DFT-r2SCAN gives the Zr-Rh-Ga compound ZrRhGa [P6$_{3}$/mmc] a mean density of states in a window of roughly ±0.2 eV centred on E$_{F}$ of 0.641 states/eV per atom, a Voigt–Reuss–Hill shear modulus of 45.10 GPa, a VRH Young's modulus of 122.6 GPa, an energy relative to the P-62m phase of 75.88 meV atom⁻¹, a Poisson's ratio (Hill) of 0.360 and a longitudinal wave speed c$_{L}$ in a polycrystal of 4.818 km/s.
DFT-PBEsol predicts that NdPd2Ge2 [I4/mmm] has a magnetic moment of 0.70 μB/atom.
r2SCAN+rVV10 gives Mn2GeI6 [C2/m] a V/N of 34.3 Å^3/atom.
PBEsol+DMFT gives Rh$_{2}$CoGe (rhodium cobalt germanide) [I4/mmm] a largest persistent d-electron local moment in the paramagnet of 1.417 μB, a maximum short-time (τ = 0) d-shell moment of 1.817 μB and a quasiparticle mass enhancement factor m*/m$_{b}$ of 2.884.
DFT-HSE06 predicts that ScBi$_{2}$SeS$_{3}$Cl [Cm] (+0.75% biaxial strain in the (001) plane) has a V/N of 25.6 Å^3/atom.
DFT-HSE06 predicts that HfZrO4 [Cmmm] has a density of 7.346 g/cm^3, an average distance from each atom to its closest neighbor of 2.083 angstrom, a unit cell dimension a of 6.830 angstrom, a lattice parameter b of 6.847 angstrom, a c lattice constant of 3.226 angstrom and an average Zr-site bond length (6 nearest neighbors) of 2.098 angstrom.
DFT-PBEsol gives VTi$_{2}$Si$_{3}$C$_{6}$ [P3m1] (at 4 GPa) a calculated bandgap of 0.00 eV.
MS0 gives Ir12FeCo2 [I4/m] a mean density of states in a window of roughly ±0.4 eV centred on E$_{F}$ of 0.843 states/eV per atom, a spin polarization near the Fermi level of 5.11 % and a highest spin moment of any atom of 3.059 μB.
MACE-MPA-0 (machine-learned potential) predicts that TmAgSe$_{2}$ (thulium silver selenide) [P-42$_{1}$m] has a V/N of 24.1 Å^3/atom.
r2SCAN-L predicts that HgO (mercury oxide) [P6$_{3}$mc] has a mean density of states in a window of roughly ±0.2 eV centred on E$_{F}$ of 0.085 states/eV per atom.
DFT-r2SCAN gives Mg2Cd2S3Te [R3m] an incompressibility of 53 GPa.
DFT-r2SCAN predicts that TaPt$_{2}$Se$_{4}$STe [Cm] has a unit cell dimension a of 14.21 angstrom, a lattice parameter b of 3.636 angstrom, a c lattice constant of 8.587 angstrom, a density of 8.213 g/cm^3, an average distance from each atom to its closest neighbor of 2.506 angstrom and a ∠(a, c) of the conventional cell of 107.5 °.
DFT-r2SCAN predicts that B7NP6 [I-4m2] has a calculated bandgap of 0.76 eV.
EAM (force field) predicts that Ti2CoCu [I4/mmm] has a V/N of 14.6 Å^3/atom.
DFT-r2SCAN predicts that the Ti-Nb-Fe-Ir compound Ti$_{6}$Nb$_{3}$FeIr$_{2}$ [Cmmm] (remark: doubtful: it includes the strain energy of another functional's geometry) has an E$_{form}$ of -0.39 eV/atom.
DFT-PBEsol predicts that ordered Mg$_{0.8}$Zn$_{0.2}$Se$_{0.2}$Te$_{0.8}$ [Cm] has a calculated min. direct gap of 1.925 eV.
PET-MAD-S 1.6 (machine-learned potential) gives the Y-Zn-In compound YZnIn [P-6m2] a Voigt–Reuss–Hill shear modulus of 46.65 GPa, a VRH Young's modulus of 112.6 GPa, an energy relative to the C2/m phase of 9.84 meV atom⁻¹, a Poisson's ratio (Hill) of 0.207, a longitudinal wave speed c$_{L}$ in a polycrystal of 4.373 km/s and an aggregate shear-wave velocity V$_{S}$ of 2.658 km/s.
DFT-PBEsol predicts that Y$_{6}$Rh$_{2}$Al$_{5}$ZnGe$_{4}$ [Amm2] has a mean density of states in a window of roughly ±0.4 eV centred on E$_{F}$ of 0.307 states/eV per atom.
WC gives SrPbSn$_{2}$O$_{6}$ (strontium lead tin oxide) [I-42m] (+3% biaxial strain in the (100) plane, other dimensions held) an electron effective mass of 0.44 mₑ.
DFT-HSE06 gives CdPb3Se2Te2 [R3m] a calculated min. direct gap of 1.130 eV.
DFT-r2SCAN gives wurtzite-derived Zn$_{2}$PN$_{3}$ (-2.4% uniaxial strain along [100]) a calculated bandgap of 3.16 eV. Experiment gives Zn2PN3 (Cmc21) an optical gap of 3.7 eV (at an unstated temperature, by diffuse reflectance spectroscopy, on a powder).
rSCAN gives Ta3P4 [Immm] a mean density of states in a window of roughly ±0.2 eV centred on E$_{F}$ of 0.390 states/eV per atom.
DFT-r2SCAN predicts that CaGa4O7 [C2/c] (+1.5% uniaxial strain along [010]) has a strain energy E$_{s}$ of 1.130 meV atom⁻¹ and a uniaxial stress (tension positive) of 1.812 GPa.
DFT-r2SCAN predicts that the V-Pd compound V$_{5}$Pd$_{2}$ [I4/mmm] has a density of 8.050 g/cm^3, an average distance from each atom to its closest neighbor of 2.574 angstrom, a unit cell dimension a of 2.985 angstrom, a c lattice constant of 21.65 angstrom and an average distance from the V site to the atoms in its nearest-neighbour shell of 2.740 angstrom.